At the GGA-PBEsol level, FeNi3 (P4/mmm) (remark: not the ground state) shows a DOS within ~0.4 eV of E_F of 1.329 states/eV per atom, a spin polarization near the Fermi level of -6.48 %, a largest atomic spin magnetic moment of 2.850 μ_B, a magnetocrystalline anisotropy per atom (positive favours an easy axis over an easy plane) of -0.005 meV atom⁻¹, a magnetocrystalline anisotropy energy density (positive for an easy axis) of -0.078 MJ/m³ and an atomic orbital magnetic moment (most magnetic element) of 0.062 μ_B. When FeNi3 (Pm-3m) is measured, the ordered moment is 2.97 μB (for Fe, neutron diffraction) and the magnetic anisotropy constant is -0.0025 MJ/m³ (slowly cooled, ordered).